Computed values

[optB86b-vdW] B3 Cr5 (space group I4/mcm, tetragonal): spin magnetic moment of Cr = 0.00 Bohr magnetons
[DFT (r2SCAN)] α-K2Hg3Sn2S8: formation energy = -0.66 eV/atom
[DFT (r2SCAN)] inverse spinel cupric ferrite (space group Imma, orthorhombic): energy required to separate the solid into free neutral atoms = 4.91 eV/atom
[r2SCAN+rVV10] chalcopyrite cadmium germanium diarsenide: longitudinal acoustic velocity (vL) = 4.34 km/s, speed of sound (shear) = 2.35 km/s, θ_Debye = 265 K; vs observed: longitudinal speed of sound 3.78 km/s, Debye temperature 240.9 K (chalcopyrite, calorimetric, extrapolated to 0 K)
[B3LYP] cooperite (platinous sulfide): average volume per atom = 19.6 A^3/atom; vs observed: volume 18.36 Å³/atom (diffraction)
[r2SCANh] rock-salt PbTe (space group Fm-3m) (remark: negative for an imaginary frequency, though too near zero to be told from a real one): zone-center TO phonon frequency = -14.6 1/cm; vs observed: zone-centre TO phonon 32 cm⁻¹
[r2SCAN+rVV10] Ruddlesden–Popper Sr3Ti2O7: unit cell dimension a = 3.891 angstrom, unit-cell edge length c = 20.288 angstrom; vs observed: a = 3.899, c = 20.308 Å (Ruddlesden-Popper n=2)
[RPBE] honeycomb sodium iridate (remark: without LO-TO splitting): highest phonon wavenumber at q = 0 (without LO–TO splitting) = 530 1/cm
[DFT-LDA] Ba2 In1 Sb1 Se5 (space group Cmc21, orthorhombic): average volume per atom = 28.2 A^3/atom; vs observed: volume 29.56 Å³/atom (153 K, diffraction)
[HSE06+D3] rock-salt RbBr (space group Fm-3m): stiffness matrix element C33 = 41.6 GPa, stiffness matrix element C44 = 3.4 GPa, stiffness matrix element C66 = 3.4 GPa; vs observed: C44 3.9 GPa (rock-salt, single crystal, 300 K)
[HSE06+D3] CaC2-type barium dioxide: unit cell dimension a = 3.764 angstrom, unit-cell edge length c = 6.763 angstrom; vs observed: a = 3.816, c = 6.851 Å (C11, tetragonal)
[SCAN] Mn3Si (space group Fm-3m): magnetization M = 0.25 Bohr magnetons per atom
[r2SCAN+rVV10] C15 CaAl2: formation energy = -0.37 eV/atom; vs observed: formation enthalpy -100 kJ/mol
[BLYP] perovskite potassium zinc trifluoride: formation energy = -2.64 eV/atom
[revTPSS] antifluorite dipotassium monoxide: average volume per atom = 22.0 A^3/atom; vs observed: volume 22.22 Å³/atom (diffraction)
[rVV10] B5 Cd1 K3 O10 (space group P21/c, monoclinic): unit cell dimension a = 7.527 angstrom, length of lattice vector b = 18.827 angstrom, unit-cell edge length c = 8.431 angstrom, β angle = 120.23 degrees
[SCAN] barium zinc oxysulfide (space group Cmcm, orthorhombic): unit cell dimension a = 3.940 angstrom, length of lattice vector b = 12.897 angstrom, unit-cell edge length c = 6.115 angstrom; vs observed: a = 3.962, b = 12.854, c = 6.117 Å (240 K, diffraction, on the paper's own axes)
[MS2] ytterbium hexaboride (space group Pm-3m, cubic): longitudinal acoustic velocity (vL) = 6.96 km/s, speed of sound (shear) = 3.85 km/s, θ_Debye = 537 K; vs observed: Debye temperature 763 K
[MS2] Cd1 Ge2 Na2 Se6 (space group Cc, monoclinic): average volume per atom = 27.6 A^3/atom; vs observed: volume 27.11 Å³/atom (296 K, diffraction)
[RPBE] selenious anhydride (space group P42/mbc, tetragonal): theoretical smallest valence-to-conduction band separation at the same k-point = 3.59 eV
[vdW-DF-cx] ScAg2 (space group I4/mmm): average volume per atom = 18.1 A^3/atom
[optB88-vdW] B1 potassium hydride: theoretical smallest valence-to-conduction band separation at the same k-point = 3.51 eV
[BLYP] lacunar spinel GaV4Se8 (space group F-43m): magnetization M = 0.38 Bohr magnetons per atom; vs observed: GaV4Se8 (rhombohedral lacunar spinel, R3m): saturation moment per atom 0.06462 μB (single crystal, in a saturating field, SQUID magnetometry)
[SCAN] beryllium (space group P63/mmc, hexagonal): bulk elastic modulus = 125 GPa; vs observed: bulk modulus 115 GPa (hcp, powder, 300 K, X-ray diffraction under compression)